First-principles data

fully lithiated graphite (LiC6), (0001) biaxial strain, ε = +1.5% by GFN1-xTB (tight binding) (remark: without LO-TO splitting) → ω_max(Γ) 1290 1/cm [experimental value: unstrained LiC6 (P6/mmm): highest zone-centre phonon 1595 cm⁻¹ (Raman)]
IrCo3GeSi3 (R3) by PBEsol (remark: without LO-TO splitting) → ω_max(Γ) 409 1/cm
CdZnTe2 (No. 156), (0001) biaxial strain, ε = -1% by PET-MAD-S 1.6 (machine-learned potential) (remark: without LO-TO splitting) → ω_max(Γ) 177 1/cm
TiCu (No. 187) by SevenNet-l3i5 (machine-learned potential) (remark: without LO-TO splitting) → ω_max(Γ) 178 1/cm
CoPt2Si6 (No. 71) by PBE (remark: without LO-TO splitting) → ω_max(Γ) 382 1/cm
GaAlAsSb (P3m1) by PBE (remark: without LO-TO splitting) → ω_max(Γ) 342 1/cm
TaTe2, sheet by LDA (remark: without LO-TO splitting) → ω_max(Γ) 209 1/cm
strontium titanate (No. 160) by PET-OMat-S (machine-learned potential) (remark: without LO-TO splitting) → ω_max(Γ) 543 1/cm [experimental value: SrTiO3 (cubic perovskite, Pm-3m): highest zone-centre phonon 546 cm⁻¹ (earlier experimental reports)]
SiGe (P3m1), at 4 GPa by Tersoff (force field) (remark: without LO-TO splitting) → ω_max(Γ) 538 1/cm [experimental value: Si0.5Ge0.5 (diamond-type random alloy, Fd-3m): highest zone-centre phonon 490 cm⁻¹ (film, 300 K, Raman scattering)]
ZnNiBi2 (No. 164) by vdW-DF-C09 (remark: without LO-TO splitting) → ω_max(Γ) 221 1/cm
CsCl-type YMg by PET-OMat-S (machine-learned potential) (remark: without LO-TO splitting) → ω_max(Γ) 220 1/cm
tetragonal tungsten trioxide (No. 130) by PBE (remark: without LO-TO splitting) → ω_max(Γ) 1039 1/cm
SnSi7 (R3), on the lattice of GeSi7 by PBE (remark: without LO-TO splitting) → ω_max(Γ) 487 1/cm
fluorite-type LuH2 (Fm-3m), +1% biaxial strain in the (111) plane by CHGNet 0.3.0 (machine-learned potential) (remark: without LO-TO splitting) → ω_max(Γ) 793 1/cm [experimental value: unstrained LuH2 (Fm-3m): highest zone-centre phonon 1200 cm⁻¹ (powder, Raman spectroscopy)]
CaF2-type nickel disilicide, strained +1.5% in shear between [001] and [110] by GFN1-xTB (tight binding) (remark: without LO-TO splitting) → ω_max(Γ) 193 1/cm
Ba3CaSb2O (No. 123) by MACE-MPA-0 (machine-learned potential) (remark: without LO-TO splitting) → ω_max(Γ) 364 1/cm
L10 CoNi, under 5 GPa by SevenNet-0 (machine-learned potential) (remark: without LO-TO splitting) → ω_max(Γ) 287 1/cm
ScCu2 (No. 139), (001) biaxial strain, ε = -0.8% by PET-MAD-S 1.6 (machine-learned potential) (remark: without LO-TO splitting) → ω_max(Γ) 253 1/cm
w-boron nitride, under biaxial strain of -3% in the (10-10) plane, other dimensions fixed by non-SCC DFTB (tight binding) (remark: without LO-TO splitting) → ω_max(Γ) 1048 1/cm [experimental value: unstrained BN (hexagonal, AA' stacking, P63/mmc): highest zone-centre phonon 1367 cm⁻¹ (infrared spectroscopy)]
BaCdF4 (No. 166) by PET-MAD-S 1.6 (machine-learned potential) (remark: without LO-TO splitting) → ω_max(Γ) 342 1/cm
ScGaNb2O8 (No. 21) by PET-OMat-S (machine-learned potential) (remark: without LO-TO splitting) → ω_max(Γ) 882 1/cm
BiAsSe2Te (No. 160), with the lattice vectors of BiSbSe2Te by LDA (remark: without LO-TO splitting) → ω_max(Γ) 184 1/cm
wurtzite cadmium oxide by SevenNet-l3i5 (machine-learned potential) (remark: without LO-TO splitting) → ω_max(Γ) 421 1/cm [experimental value: CdO (rocksalt, Fm-3m): highest zone-centre phonon 262 cm⁻¹ (infrared measurements)]
VTa2C3 (No. 164) by MACE-MPA-0 (machine-learned potential) (remark: without LO-TO splitting) → ω_max(Γ) 695 1/cm